First-principles data

Si3Ge3N8 (R3) (+3% [0001] uniaxial strain) was studied in GGA-PBEsol, where its effective mass of electrons equals 0.32 m₀. A 2D sheet of V2S3Se (+4% equibiaxial in-plane strain) was studied in r²SCAN, where its net magnetization equals 0.3 μ_B/atom. HfTiC2 (P4/mmm) was studied in PET-OMat-S (machine-learned potential), where its bulk elastic modulus equals 233 GPa. Within GGA-PBE, Ag2Co7Sn2Bi (P3m1) is found to have a net magnetization of 0.6 μ_B/atom. α-magnesium chloride (R-3m) (under biaxial strain of -1.2% in the (0001) plane) was studied in PBE+D2, where its calculated energy gap equals 5.8 eV. As measured, unstrained MgCl2 (R-3m) has a band gap of 9.2 eV. BaCaSn2O6 (P4/mmm) was studied in MS2, where its calculated energy gap equals 1.8 eV. CdHgSTe (P4/mmm) was studied in r²SCAN+SOC (remark: doubtful), where its Fermi velocity averaged over the Fermi surface equals 8.156 10⁵ m/s. AlZrCN (P4/mmm) (under biaxial strain of -1.5% in the (001) plane) was studied in GGA-PBEsol, where its unit-cell parameter a equals 3.077 Å, its cell parameter along the c axis equals 4.577 Å, its density equals 5.526 g/cm³, its mean NN distance equals 2.176 Å, its shortest Al–neighbor distance in the first coordination shell equals 2.176 Å and its largest Al–ligand distance in the first coordination shell equals 2.289 Å. Within PBE+U, Ca2FePO6 (Cmc21) is found to have a volume per atom of 13 Å^3/atom. Within MACE-MPA-0 (machine-learned potential), Ga5AlAs5Bi (P3m1) is found to have a volume per atom of 25 Å^3/atom. HfZrTi2Se8 (C222) (under biaxial strain of -0.75% in the (010) plane) was studied in PET-OMat-S+D3(BJ) (machine-learned potential), where its volume per atom equals 23 Å^3/atom. α-quartz SiO2 (P3121) (+1.5% biaxial strain in the (0001) plane, other dimensions held) was studied in rigid-ion Morse (force field), where its strain energy per atom equals 1.629 meV per atom and its average in-plane stress (σ_xx + σ_yy)/2 (tensile > 0) equals 1.333 GPa. PdPtGe (Pm) (under biaxial strain of +0.8% in the (010) plane) was studied in PET-OMAD-S (machine-learned potential), where its volume per atom equals 15 Å^3/atom. ScPb2TaO6 (Amm2) was studied in mBJ (remark: doubtful), where its effective mass of electrons equals 2.25 m₀. Within GGA-PBE, Ga2BAs3 (P3m1) is found to have a volume per atom of 20 Å^3/atom. Within DFT-LDA, B2NP (P3m1) is found to have a D(E) averaged from about 0.2 eV below to about 0.2 eV above E_F of 0.344 states/eV per atom. Within GGA-PBE, InAlN2 (P3m1) (+3.6% shear strain between [1-100] and [0001]) is found to have a mean NN distance of 1.984 Å, a shortest Al–neighbor distance in the first coordination shell of 1.880 Å and a largest Al–ligand distance in the first coordination shell of 2.016 Å. Within GGA-PBEsol, γ-triphosphorus pentanitride (under biaxial strain of +2.4% in the (001) plane) is found to have a total (electronic + ionic) dielectric constant of 11. As measured, P3N5 (amorphous) has a static permittivity of 4.4 (film, 298 K, plasma-deposited, independent of frequency). TaSn (P63/mmc) was studied in GGA-PBEsol, where its minimum optical phonon frequency ω_min at the Γ point (imaginary modes negative) equals -53.00 cm⁻¹. Within GGA-PBE, ScAlAs2 (P3m1) (at p = 4 GPa) is found to have a calculated energy gap of 1.5 eV. Within GGA-PBE, Fe2Pd (P-6m2) is found to have a net magnetization of 1.9 μ_B/atom. indium monosulfide (I4/mcm) was studied in HSE, where its calculated energy gap equals 0.7 eV. As measured, InS (orthorhombic, Pnnm) has a band gap of 2.11 eV (single crystal, 10 K, optical absorption). Within SevenNet-0 (machine-learned potential), FeB-type hafnium monosilicide (Pnma) (under biaxial strain of +1.5% in the (001) plane) is found to have a volume per atom of 18 Å^3/atom. In the lab, unstrained HfSi (Pnma) shows a volume of 16.97 Å³/atom (diffraction). Within GGA-PBE, B20 ruthenium monosilicide (remark: without LO-TO splitting) is found to have a highest Γ-point phonon frequency of 436 cm⁻¹.